Computed values

Compound & Space group & System & Method & Remark & Result & experiment \\
\hline
cubic gallium nitride & - & neutral vacant N site, Ga-rich case, periodic cell with 32 atoms & SevenNet-0 (machine-learned potential) & - & defect formation energy 3.3 eV & - \\
(10$\bar{1}$0) Mg$_{2}$Sc surface & P6$_{3}$/mmc & film thickness 11.1 Å & DFT-r2SCAN & - & mean nearest-neighbour (NN) spacing 3.161 angstrom; distance between the top and bottom atomic planes of the slab 9.139 angstrom; shortest interatomic distance d$_{min}$ 3.114 angstrom & - \\
marcasite-type RuAs2 & Pnnm & (100) surface, 10.9 Å film & DFT (LDA) & - & calculated bandgap energy 0.0 eV & bulk RuAs2 (Pnnm): band gap 0.69 eV (powder, temperature-dependent resistivity) \\
Cd5S2Se2Te & I-4m2 & (100) surface, 4.3 Å film & DFT-PBE & - & electron affinity (EA) 3.5 eV & - \\
Al$_{2}$Sc$_{4}$InGaN$_{8}$ & Cmmm & - & SevenNet-l3i5 (machine-learned potential) & - & bulk modulus B$_{0}$ 208 GPa & - \\
InAuAl$_{2}$P$_{4}$ & Pmm2 & neutral vacant P site (next to 2 Al and 2 Au), 32-atom supercell, elemental reference states & PET-OMAD-S (machine-learned potential) & - & defect formation energy 1.2 eV & - \\
ZrTi2O & Cmmm & neutral Ti vacancy, 32-atom cell & DFT-PBE & - & largest atomic shift in the host crystal 0.080 angstrom & - \\
Mn$_{2}$P$_{2}$As$_{3}$Cl$_{3}$ & P31m & - & DFT-PBE & - & total magnetic moment per atom 0.9 Bohr magnetons per atom & - \\
magnesium tin nitride (MgSnN$_{2}$) & P$\bar{6}$m2 & (11$\bar{2}$0) surface plane, film thickness 5.6 Å & DFT (LDA) & doubtful & work function φ 5.1 eV & - \\
(100) Ga$_{3}$As$_{2}$Sb surface & I$\bar{4}$m2 & film thickness 8.2 Å & DFT-PBE & - & valence band maximum below the vacuum level 4.5 eV & - \\
Al$_{2}$NP & R3m & Ge on the P site, 1/7 substitution & PET-OMAD-S (machine-learned potential) & - & ΔE$_{sub}$ 1.9 eV & - \\
wurtzite AlP & P63mc & (10-10) surface, 10.0 Å film & DFT-r2SCAN & - & valence band maximum below the vacuum level 5.9 eV & - \\